{"compound": "HfPdAgAl", "space_group": "F-43m", "method": "r²SCAN", "lattice constant a [Å]": 6.466, "density [g/cm³]": 10.31, "mean distance to the nearest neighbour [Å]": 2.800, "shortest distance from Hf to its first shell of neighbours [Å]": 2.800, "longest distance from Hf to its first shell of neighbours [Å]": 2.800}
{"compound": "LaTaO4", "space_group": "Cmc21", "method": "r²SCAN", "lattice constant a [Å]": 3.952, "lattice constant b [Å]": 14.71, "lattice constant c [Å]": 5.649, "density [g/cm³]": 7.763, "mean distance to the nearest neighbour [Å]": 2.021, "experiment": "a = 3.946, b = 14.706, c = 5.664 Å (diffraction, on the paper's own axes)"}
{"compound": "BaMgAl2Ga", "space_group": "F222", "method": "r²SCAN", "lattice constant a [Å]": 6.526, "lattice constant b [Å]": 6.525, "lattice constant c [Å]": 11.64, "density [g/cm³]": 3.824, "mean distance to the nearest neighbour [Å]": 2.895, "mean distance from Ga to its 4 nearest neighbours [Å]": 2.790}
{"compound": "MgBi2O6", "space_group": "P4_2/mnm", "system": "biaxially strained by +1% in the (001) plane", "method": "r²SCAN", "lattice constant a [Å]": 4.891, "lattice constant c [Å]": 9.696, "density [g/cm³]": 7.706, "mean distance to the nearest neighbour [Å]": 2.094, "shortest distance from O to its first shell of neighbours [Å]": 2.087, "longest distance from O to its first shell of neighbours [Å]": 2.124, "experiment": "unstrained MgBi2O6 (P42/mnm): a = 4.826, c = 9.719 Å (powder)"}
{"compound": "ordered Mg0.625Cd0.125Zn0.25O", "space_group": "P4/mmm", "system": "under 5 GPa pressure", "method": "HSE06", "lattice constant a [Å]": 3.031, "lattice constant c [Å]": 17.04, "density [g/cm³]": 5.226, "mean distance to the nearest neighbour [Å]": 2.069, "shortest distance from O to its first shell of neighbours [Å]": 2.036, "longest distance from O to its first shell of neighbours [Å]": 2.338}
{"compound": "KCaCO3F", "space_group": "P-6m2", "method": "HSE06", "lattice constant a [Å]": 5.119, "lattice constant c [Å]": 4.481, "density [g/cm³]": 2.583, "mean distance to the nearest neighbour [Å]": 1.773, "experiment": "a = 5.097, c = 4.455 Å (293 K, diffraction)"}
{"compound": "Ge", "method": "r²SCAN", "lattice constant a [Å]": 5.675, "density [g/cm³]": 5.280, "mean distance to the nearest neighbour [Å]": 2.457, "shortest distance from Ge to another atom [Å]": 2.457, "experiment": "a = 5.658 Å (diamond cubic, literature value), density = 5.323 g/cm³ (diamond cubic, 293 K)"}
{"compound": "B19 TiPd", "space_group": "Pmma", "system": "biaxially strained by -1.2% in the (100) plane", "method": "r²SCAN", "lattice constant a [Å]": 4.622, "lattice constant b [Å]": 2.745, "lattice constant c [Å]": 4.817, "density [g/cm³]": 8.385, "mean distance to the nearest neighbour [Å]": 2.713, "shortest distance from Pd to its first shell of neighbours [Å]": 2.713, "experiment": "TiPd (Pmma): a = 4.55 Å (powder, X-ray diffraction, on the paper's own axes)"}
{"compound": "ordered In0.75Al0.25P0.5As0.5", "space_group": "Amm2", "system": "+0.5% uniaxial deformation along [001]", "method": "HSE06", "lattice constant a [Å]": 4.152, "lattice constant b [Å]": 8.333, "lattice constant c [Å]": 11.86, "density [g/cm³]": 4.723, "mean distance to the nearest neighbour [Å]": 2.499, "shortest distance from P to its first shell of neighbours [Å]": 2.456}
{"compound": "MgHf2", "space_group": "C2/m", "method": "PBEsol", "lattice constant a [Å]": 5.479, "lattice constant b [Å]": 3.164, "lattice constant c [Å]": 7.819, "density [g/cm³]": 9.610, "mean distance to the nearest neighbour [Å]": 3.048, "mean distance from Hf to its 12 nearest neighbours [Å]": 3.127}
{"compound": "Cd3Hg3Se5Te", "space_group": "P3m1", "method": "r²SCAN", "lattice constant a [Å]": 4.404, "lattice constant c [Å]": 21.56, "density [g/cm³]": 6.703, "mean distance to the nearest neighbour [Å]": 2.678, "shortest distance from Se to its first shell of neighbours [Å]": 2.649, "longest distance from Se to its first shell of neighbours [Å]": 2.688}
{"compound": "fluorite-type PtGa2", "method": "r²SCAN", "lattice constant a [Å]": 5.933, "density [g/cm³]": 10.64, "mean distance to the nearest neighbour [Å]": 2.569, "shortest distance from Pt to its first shell of neighbours [Å]": 2.569, "longest distance from Pt to its first shell of neighbours [Å]": 2.569, "experiment": "a = 5.923 Å (cubic)"}
{"compound": "Hf2V3Pt", "space_group": "R-3m", "method": "r²SCAN", "lattice constant a [Å]": 5.080, "lattice constant c [Å]": 13.09, "density [g/cm³]": 12.00, "mean distance to the nearest neighbour [Å]": 2.703}
{"compound": "CuNCO", "space_group": "Cmcm", "method": "r2SCAN+D3(BJ)", "remark": "doubtful", "lattice constant a [Å]": 4.080}
{"compound": "TiNbAl", "space_group": "Imm2", "method": "r²SCAN", "lattice constant a [Å]": 3.010, "lattice constant b [Å]": 3.753, "lattice constant c [Å]": 8.984, "density [g/cm³]": 5.490, "mean distance to the nearest neighbour [Å]": 2.826}
{"compound": "stannite-type Cu2ZnGeSe4", "method": "r²SCAN", "lattice constant a [Å]": 5.579, "lattice constant c [Å]": 11.19, "density [g/cm³]": 5.541, "mean distance to the nearest neighbour [Å]": 2.405, "shortest distance from Se to its first shell of neighbours [Å]": 2.392, "longest distance from Se to its first shell of neighbours [Å]": 2.477, "experiment": "a = 5.61, c = 11.047 Å (stannite, 300 K), density = 5.52 g/cm³ (stannite, X-ray)"}
{"compound": "NaCd2AlSe4", "space_group": "I-4", "system": "at 2 GPa", "method": "r²SCAN", "lattice constant a [Å]": 5.901, "lattice constant c [Å]": 12.22, "density [g/cm³]": 4.610, "mean distance to the nearest neighbour [Å]": 2.485, "mean distance from the Na site to its 4 nearest neighbours [Å]": 2.709}
{"compound": "MgCdSeTe", "space_group": "R3m", "system": "at 2 GPa", "method": "r²SCAN", "lattice constant a [Å]": 4.366, "lattice constant c [Å]": 21.43, "density [g/cm³]": 4.834, "mean distance to the nearest neighbour [Å]": 2.647, "shortest distance from Mg to its first shell of neighbours [Å]": 2.600, "longest distance from Mg to its first shell of neighbours [Å]": 2.761}
{"compound": "K2TlVSe4", "space_group": "I-42m", "system": "under 1.5 GPa pressure", "method": "r²SCAN", "lattice constant a [Å]": 7.747, "lattice constant c [Å]": 7.635, "density [g/cm³]": 4.707, "mean distance to the nearest neighbour [Å]": 2.608, "shortest distance from K to its first shell of neighbours [Å]": 3.203, "longest distance from K to its first shell of neighbours [Å]": 3.203}
{"compound": "Sr2GaNbO6", "space_group": "I4/m", "method": "HSE06", "lattice constant a [Å]": 5.553, "lattice constant c [Å]": 7.911, "density [g/cm³]": 5.907, "mean distance to the nearest neighbour [Å]": 2.105, "experiment": "a = 5.575 Å (X-ray powder diffraction)"}
{"compound": "Ca3SSe2", "space_group": "P-3m1", "system": "under 1 GPa pressure", "method": "r²SCAN", "lattice constant a [Å]": 4.121, "lattice constant c [Å]": 10.10, "density [g/cm³]": 3.468, "mean distance to the nearest neighbour [Å]": 2.904, "shortest distance from Se to its first shell of neighbours [Å]": 2.937, "longest distance from Se to its first shell of neighbours [Å]": 2.938}
{"compound": "ordered Mg0.5Zn0.5S0.25Te0.75", "space_group": "Pmm2", "system": "+3% uniaxial deformation along [100]", "method": "r²SCAN", "lattice constant a [Å]": 4.416, "lattice constant b [Å]": 8.699, "lattice constant c [Å]": 5.977, "density [g/cm³]": 4.298, "mean distance to the nearest neighbour [Å]": 2.556, "shortest distance from S to its first shell of neighbours [Å]": 2.452}
{"compound": "YRuCoB2", "space_group": "I-4m2", "method": "r²SCAN", "lattice constant a [Å]": 3.739, "lattice constant c [Å]": 9.406, "density [g/cm³]": 6.834, "mean distance to the nearest neighbour [Å]": 2.240, "mean distance from Y to its 18 nearest neighbours [Å]": 3.043}
{"compound": "ScIrRhGa", "space_group": "I-4m2", "method": "r²SCAN", "lattice constant a [Å]": 4.386, "lattice constant c [Å]": 6.196, "density [g/cm³]": 11.42, "mean distance to the nearest neighbour [Å]": 2.685, "mean distance from Ga to its 8 nearest neighbours [Å]": 2.685}
{"compound": "ordered Hf0.5Ti0.5SiS4", "space_group": "I-4m2", "method": "r²SCAN", "lattice constant a [Å]": 8.117, "lattice constant c [Å]": 7.337, "density [g/cm³]": 3.703, "mean distance to the nearest neighbour [Å]": 2.194, "shortest distance from Ti to its first shell of neighbours [Å]": 2.574, "longest distance from Ti to its first shell of neighbours [Å]": 2.599}
{"compound": "GaBP2", "space_group": "P-4m2", "system": "biaxially strained by +1.2% in the (110) plane", "method": "PBEsol", "lattice constant a [Å]": 3.477, "lattice constant c [Å]": 5.193, "density [g/cm³]": 3.769, "mean distance to the nearest neighbour [Å]": 2.113, "shortest distance from P to its first shell of neighbours [Å]": 2.050, "longest distance from P to its first shell of neighbours [Å]": 2.303}
{"compound": "CaO2", "space_group": "Immm", "system": "-1.5% biaxial strain in the (100) plane", "method": "r²SCAN", "lattice constant a [Å]": 4.063, "lattice constant b [Å]": 4.123, "lattice constant c [Å]": 4.512, "density [g/cm³]": 3.167, "mean distance to the nearest neighbour [Å]": 1.795, "shortest distance from O to its first shell of neighbours [Å]": 1.503, "experiment": "unstrained CaO2 (I4/mmm): density = 3.23 g/cm³"}
{"compound": "AlB2N3", "space_group": "I-4m2", "system": "+1% biaxial strain in the (001) plane", "method": "r²SCAN", "lattice constant a [Å]": 2.740, "lattice constant c [Å]": 11.82, "density [g/cm³]": 3.391, "mean distance to the nearest neighbour [Å]": 1.657, "shortest distance from B to its first shell of neighbours [Å]": 1.622, "longest distance from B to its first shell of neighbours [Å]": 1.629}
{"compound": "Al3Cu2", "space_group": "I4/mmm", "system": "under 4 GPa pressure", "method": "r²SCAN", "lattice constant a [Å]": 2.717, "lattice constant c [Å]": 18.26, "density [g/cm³]": 5.125, "mean distance to the nearest neighbour [Å]": 2.563, "mean distance from the Al site to its first shell of neighbours [Å]": 2.763}
{"compound": "CoNiCuSn2", "space_group": "P3m1", "system": "-1% biaxial strain in the (11-20) plane", "method": "r²SCAN", "lattice constant a [Å]": 4.153, "lattice constant c [Å]": 5.096, "density [g/cm³]": 9.049, "mean distance to the nearest neighbour [Å]": 2.491, "shortest distance from Cu to its first shell of neighbours [Å]": 2.541, "longest distance from Cu to its first shell of neighbours [Å]": 2.898}
{"compound": "Ba2InGa3", "space_group": "Cm", "method": "PBEsol", "lattice constant a [Å]": 11.30, "lattice constant b [Å]": 4.937, "lattice constant c [Å]": 7.837, "density [g/cm³]": 6.276, "mean distance to the nearest neighbour [Å]": 2.950, "β of the conventional cell [°]": 133.6}
{"compound": "SrMg2PtIn", "space_group": "I4mm", "method": "r²SCAN", "lattice constant a [Å]": 4.430, "lattice constant c [Å]": 12.61, "density [g/cm³]": 5.988, "mean distance to the nearest neighbour [Å]": 2.841}